Calculated properties

When Zn3TlPAs2 [P-6m2] (+1% biaxial strain in the (0001) plane) is calculated with DFT (PBEsol) (remark: doubtful), the mean in-plane stress, positive in tension is 0.884 GPa.
When NbSnBi [Cc, #9] is calculated with DFT (PBE), the volume is 23.8 Å³/atom.
We ran SevenNet-0 (machine-learned potential) on Li2CuO2 [C2/c] (-1% uniaxial strain along [100]) and found that its energy relative to the unstrained cell is 0.279 meV/atom and its uniaxial stress, positive in tension is -0.839 GPa.
We ran PET-OMat-S (machine-learned potential) on BiNbO4 [Cmmm] (remark: without LO-TO splitting) and found that its top optical phonon is 716 cm-1. When BiNbO4 (Pnna) is measured, the highest zone-centre phonon is 894 cm⁻¹ (powder, Raman scattering at room temperature).
When GeTiCSn [Pmm2, #25] (fixed GeSiCSn cell) is calculated with DFT (PBEsol), the mean distance to the nearest neighbour is 2.146 Å and the mean distance from the Ti site to its 2 nearest neighbours is 1.952 Å.
We ran DFT (PBEsol) on SiO2 [I41/amd] (-2.4% uniaxial strain along [100]) and found that its calculated smallest direct gap is 6.909 eV. When unstrained SiO2 (P42/mnm) is measured, the optical gap is 8.75 eV (single crystal, 290 K, optical absorption threshold).
When TiSnSi2O8 [C2, #5] is calculated with DFT (r2SCAN) (remark: doubtful: the cells may differ in a second way, such as a distortion that only some of them made, so their differences needn't come from the stated change), the hole mass (harmonic mean over directions) is 3.921 m_e.
When Hg4S2SeTe [P3m1] (-2% biaxial strain in the (11-20) plane) is calculated with DFT (PBE), the lattice constant a is 4.363 Å, the lattice constant c is 28.35 Å, the density is 7.467 g/cm³, the mean distance to the nearest neighbour is 2.632 Å, the shortest distance from S to its first shell of neighbours is 2.564 Å and the longest distance from S to its first shell of neighbours is 2.666 Å.
We ran DFT (LDA) on Cu3NbSe2S2 [Cmm2] (-1% biaxial strain in the (001) plane) and found that its calculated band gap is 1.41 eV.
When a 2D sheet of TiGePTe2 (biaxial strain ε_∥ = -1%) is calculated with PET-OMat-S (machine-learned potential), the energy relative to the unstrained cell is 1.242 meV/atom and the mean in-plane stress, positive in tension is -0.846 N/m.
We ran DFT (PBEsol) on Zn2SeTe [Cm, #8] and found that its lattice constant a is 7.159 Å, its lattice constant b is 4.133 Å, its lattice constant c is 6.795 Å, its density is 5.573 g/cm³ and its mean distance to the nearest neighbour is 2.489 Å.
When ScIn3Al2N6 [P3m1, #156] (+3% uniaxial deformation along [0001]) is calculated with DFT (PBEsol), the mean transverse strain is -0.809 %.
We ran DFT (PBEsol) on GeScBiTe4 [I-4m2] (+3% uniaxial strain along [001]) and found that its volume is 31.5 Å³/atom.
When half-Heusler HfNiSi (+1.5% uniaxial deformation along [001]) is calculated with GW (G₀W₀@PBEsol), the calculated band gap is 1.18 eV.
When TaIrAl2 [I-4m2, #119] (-1.2% uniaxial deformation along [110]) is calculated with revTPSS (remark: doubtful: it includes the strain energy of another functional's geometry), the energy relative to the unstrained cell is 1.844 meV/atom.
When InYAlN3 [P21] is calculated with DFT (PBEsol) (remark: doubtful), the hole mass (harmonic mean over directions) is 1.905 m_e.
When SrO2 [I4/mmm] is calculated with PET-OMat-S (machine-learned potential), the volume is 14.5 Å³/atom. Measurements on it find a volume of 13.76 Å³/atom (diffraction).
When VMoS2Se2 [P3m1, #156] is calculated with optB88-vdW (remark: doubtful: the average over energy may be far from the value at the Fermi level itself, and can even change the other way), the density of states within about 0.2 eV of the Fermi level is 0.317 states/eV per atom.
When NbTa5IrPt [Pmm2, #25] (+2% biaxial strain in (100), no Poisson relaxation) is calculated with PET-MAD-S 1.6 (machine-learned potential), the energy relative to the unstrained cell is 17.40 meV/atom and the mean in-plane stress, positive in tension is 7.880 GPa.
When rutile GeO2 [P42/mnm] (-1.6% uniaxial strain along [100]) is calculated with rigid-ion Morse (force field), the lowest optical phonon at the zone centre (negative if imaginary) is 217.4 cm⁻¹.
When CdSeO4 (cadmium selenate) [Cmcm, #63] (+1.5% uniaxial deformation along [100]) is calculated with PBE+D3(BJ), the calculated band gap is 1.65 eV.
We ran DFT (PBEsol) on MgZnSc4Se8 [F-43m, #216] ((001) biaxial strain, ε = -1%) and found that its volume is 23.6 Å³/atom.
When LiNbO3-type manganese metastannate ((0001) biaxial strain, ε = -4.5%) is calculated with DFT (PBEsol), the net moment is 0.00 μB/atom.
We ran MACE-MPA-0 (machine-learned potential) on SnSi3O8 [C2, #5] ((001) biaxial strain, ε = -3.6%) and found that its volume is 15.9 Å³/atom.